Calculated properties

| Formula | Symmetry | System | observed | Theory | Remark | Theoretical Eg [eV] |
|---|---|---|---|---|---|---|
| BaAs2Bi | C2/m | - | - | HLE17 | - | 0.35 |
| Ag2Pt5Pd | Immm | [001] axis strained uniaxially by -0.8% | - | LDA | - | 0.00 |
| Ta3ZnB8 | P6/mmm | - | - | r²SCAN-L | - | 0.00 |
| V2B3 | Cmcm | +2% biaxial strain parallel to (001) | - | HSE06 | - | 0.00 |
| Hf3Sr2S8 | C2/m | P = 2 GPa | - | HSE06 | - | 2.55 |
| HfTiO | P3m1 | - | - | HSE06 | - | 0.00 |
| Ga2In4P3As3 | P3m1 | P = 1 GPa | - | HSE06 | - | 0.84 |
| Sc2Se | I4/mmm | keeping the Sc2Te lattice | - | HSE06 | - | 0.00 |
| Al2InAsSb2 | P3m1 | - | - | PBE0 | - | 1.04 |
| RhBiSe | P213 | - | - | r²SCAN | - | 0.43 |
| PtZrHfSe6 | Cm | - | - | rVV10 | - | 0.59 |
| Zn2CaTeO6 | R3 | - | - | r²SCAN+D3(BJ) | - | 2.79 |
| Sr2OIBr | Ima2 | - | - | r²SCANh | - | 4.77 |
| Mg3Ta2NbN6 | C2/m | - | - | HSE06 | - | 0.00 |
| RbVBr6 | C2/m | - | - | DD-r²SCANH | - | 1.35 |
| sulfur dioxide | Aea2 | P = 1 GPa | - | HSE06+D3 | - | 4.28 |
| Sn2Ir | Fm-3m | - | band gap 0 eV (a metal, no gap) | LDA (VWN) | - | 0.00 |
| Au3Pt | C2/m | -2.4% biaxial strain parallel to (001) | - | PBEsol | - | 0.00 |
| CaSrPBr | R3m | - | - | HSE06 | - | 2.34 |
| In6Zn3Hf2La | C2/m | - | - | r²SCAN | - | 0.00 |
| LaIrPt | Imma | - | - | r²SCAN | - | 0.00 |
| In3Zn3Co3Zr2Hf | Imm2 | +1.5% biaxial strain parallel to (001) | - | HSE06 | doubtful: the gap is so narrow that the bands may be crossed or inverted | 0.11 |
| A15 V3Ge | - | +2.4% [110] uniaxial strain, lateral dimensions fixed | unstrained V3Ge (Pm-3n): band gap 0 eV (a metal, no gap) | PBEsol | - | 0.00 |
| InSbO3 | Pna2_1 | - | - | r²SCAN | doubtful: two programs disagree under PBEsol | 2.68 |